## orthorhombic TiNb (Cmmm, #65)
SevenNet-0 (machine-learned potential) results
cell volume per atom: 18 Å^3/atom

## monoclinic Ca2LiAl3 (C2/m, #12)
DFT-PBEsol results
cell volume per atom: 21 Å^3/atom

## trigonal NbMoN2 (P3m1, #156)
DFT-PBE results
cell volume per atom: 10 Å^3/atom

## monoclinic Tl3AsSeS2 (Cm, #8)
DFT (r2SCAN) results
cell volume per atom: 29 Å^3/atom

## monoclinic Li3InCo2O6 (C2/m, #12)
PBE+U results
cell volume per atom: 9 Å^3/atom

## Co2Au2In3Al3 (Pm)
DFT-PBE results
cell volume per atom: 18 Å^3/atom

## rock-salt ScSb
PET-OMat-S (machine-learned potential) results
cell volume per atom: 26 Å^3/atom
measured: volume = 25.14 Å³/atom (diffraction)

## ZrSnGeSiO8 (Imm2)
DFT-PBEsol results
cell volume per atom: 11 Å^3/atom

## hexagonal HfMoN2 (P-6m2, #187)
DFT-PBEsol results
cell volume per atom: 11 Å^3/atom

## trigonal Fe2NiAl3 (P-3m1, #164)
PET-OMat-S (machine-learned potential) results
cell volume per atom: 12 Å^3/atom

## fcc Ir (Fm-3m)
SCAN results
cell volume per atom: 14 Å^3/atom
measured: volume = 14.15 Å³/atom (diffraction)

## CsCl-type CoAl
MACE-MPA-0 (machine-learned potential) results
cell volume per atom: 12 Å^3/atom

## wurtzite BP
DFT (LDA) results
cell volume per atom: 11 Å^3/atom
measured: BP (F-43m): volume = 11.68 Å³/atom (diffraction)

## Pb6Zn2Se3Te5 (Amm2)
GFN1-xTB (tight binding) results
cell volume per atom: 27 Å^3/atom

## orthorhombic ScSnSbTe4 (F222, #22)
PET-OMat-S (machine-learned potential) results
cell volume per atom: 33 Å^3/atom

## orthorhombic CdHg4S5 (F222, #22)
Stillinger-Weber (force field) results
cell volume per atom: 25 Å^3/atom